Computed values

Q: What does PET-OMat-S (machine-learned potential) give for Ba2TlP2 [Cmc2_1] (remark: without LO-TO splitting)?
A: The highest-frequency Γ mode without LO–TO splitting is 202 cm⁻¹.

Q: What does HSE06 hybrid DFT give for boron arsenide [P4_2/mnm]?
A: The computed direct band gap is 1.860 eV and the directionally averaged hole effective mass (harmonic mean) is 0.298 mₑ.
Measurements on BAs (zinc blende, F-43m) find a smallest direct gap of 4.12 eV (300 K, spectroscopic ellipsometry).